zincblende CdSe (F-43m) by DFT-PBEsol → unit cell dimension a 6.090 Å, ρ_calc 5.628 g cm⁻³, average nearest-neighbor distance ⟨dNN⟩ 2.637 Å, minimum nearest-neighbour distance for Cd 2.637 Å; vs experiment: a = 6.052 Å (cubic), density = 5.66 g/cm³ (zinc blende)
ScAlIn2N4 (P2/m) by DFT-PBE → unit cell dimension a 5.525 Å, b-axis lattice constant 3.202 Å, unit cell dimension c 5.532 Å, ρ_calc 6.434 g cm⁻³, average nearest-neighbor distance ⟨dNN⟩ 2.205 Å, interaxial angle β in the conventional cell 109.4 deg
bcc Ta, +2.4% uniaxial strain along [110], other dimensions held by MS2 → density of states N(E) averaged over approximately EF ± 0.2 eV 1.375 states/eV per atom, Fermi-surface average of vF 5.752 10⁵ m/s
Sn3Mn6ScSi3 (P-6m2), +2.4% biaxial strain in the (0001) plane by DFT-PBEsol → unit cell dimension a 5.214 Å, unit cell dimension c 8.391 Å, ρ_calc 6.849 g cm⁻³, average nearest-neighbor distance ⟨dNN⟩ 2.575 Å, smallest first-neighbour distance of manganese 2.497 Å, distance from Mn to its farthest first-shell neighbor 2.706 Å
SnCdLa2O6 (P21/c), +1.2% shear strain between [100] and [010] by PET-MAD-S 1.6 (machine-learned potential) → ΔE vs. the undeformed cell 0.357 meV atom⁻¹, shear stress τ 0.663 GPa
GeSi3 (Imm2) by DFT-PBE (remark: without LO-TO splitting) → maximum zone-center phonon frequency (no LO-TO splitting) 488 cm-1; vs experiment: Si0.75Ge0.25 (diamond-type random alloy, Fd-3m): highest zone-centre phonon = 502 cm⁻¹ (film, 300 K, Raman scattering)
MgSiS3 (Cm), at 1.5 GPa by HSE06@PBE → calculated lowest direct band-gap energy E_dir 2.717 eV
IrO2 (Pa-3) by PW91 (remark: without LO-TO splitting) → maximum zone-center phonon frequency (no LO-TO splitting) 678 cm-1; vs experiment: IrO2 (rutile, P42/mnm): highest zone-centre phonon = 752 cm⁻¹ (A1g, highest of Raman-active modes only, Raman scattering)
ordered Sc0.5In0.25Al0.25N (Pmmm), at 20 GPa by DFT-PBE → average electron effective mass 0.25 m_0
ZnNi4Zr (F-43m), +0.8% uniaxial strain along [001] by SevenNet-0 (machine-learned potential) → ΔE vs. the undeformed cell 0.282 meV atom⁻¹, σ (uniaxial, tension positive) 0.870 GPa
1T-TiSe2 by DFT (LDA) → mean atomic volume 19.8 A^3/atom; vs experiment: volume = 21.80 Å³/atom (diffraction)
ordered Si0.5Sn0.5 (R-3m) by DFT-PBEsol → density of states N(E) averaged over approximately EF ± 0.2 eV 0.235 states/eV per atom
Sr3SiSe (P3m1) by DFT-PBE (remark: doubtful) → hole effective mass (harmonic mean over directions) 0.555 m_0
VSe2, 2D sheet by rev-vdW-DF2 → density of states N(E) averaged over approximately EF ± 0.2 eV 0.689 states/eV per atom, spin polarization near the Fermi level -13.72 %, largest local magnetic moment (spin contribution) 0.337 μB
bcc Ge, at 0.5 GPa by SCAN → mean atomic volume 18.2 A^3/atom; vs experiment: Ge (Fd-3m) at ambient pressure: volume = 22.63 Å³/atom (diffraction)
Ni2GeSi (P21/m), -1% biaxial strain in the (001) plane by DFT (LDA) → density of states N(E) averaged over approximately EF ± 0.4 eV 0.284 states/eV per atom, ΔE vs. the undeformed cell 2.516 meV atom⁻¹, mean biaxial stress (tension positive) -3.140 GPa
Cr4FeZnS8 (F-43m) by DFT-PBEsol (remark: not the ground state) → calculated bandgap energy 0.00 eV
ordered W0.5Mo0.5S0.75Se1.25 (Pm), -2.4% biaxial strain in the (001) plane by HSE06@PBE → calculated lowest direct band-gap energy E_dir 1.418 eV
ordered ZnS0.6Se0.4 (Cm), +1% uniaxial strain along [001] by Stillinger-Weber (force field) → mean atomic volume 21.2 A^3/atom
Sn4SiC3 (P3m1) by rev-vdW-DF2 → ρ_calc 6.207 g cm⁻³, average nearest-neighbor distance ⟨dNN⟩ 2.199 Å, unit cell dimension a 3.530 Å, unit cell dimension c 13.36 Å, average distance from the Sn site to its 3 nearest neighbors 2.382 Å
ordered PbS0.5Se0.5 (R-3m), +1.5% biaxial strain in the (0001) plane, other dimensions held by PET-MAD-S 1.6 (machine-learned potential) (remark: without LO-TO splitting) → maximum zone-center phonon frequency (no LO-TO splitting) 181 cm-1
Hf4CaO8 (R-3m) by DFT-PBEsol → ΔEf -3.20 eV per atom
Sn5MgO6 (Pm) by r²SCAN+D3(BJ) → mean atomic volume 18.1 A^3/atom
MgRbF3 (Pm-3m) by DFT (LDA) → mean atomic volume 12.6 A^3/atom